Benchmark for Mn3ZnN (Pm-3m)

Lattice constant a: calculated: PBEsol 3.727 Å | lab: 3.9 Å (cubic, 298 K); 3.902 Å (Mn4N type, 293 K)
Volume: calculated: PBEsol 10.38 Å³/atom; PET-OMat-S (machine-learned potential) 10.96 Å³/atom; PBE 11.24 Å³/atom | lab: 11.88 Å³/atom (diffraction)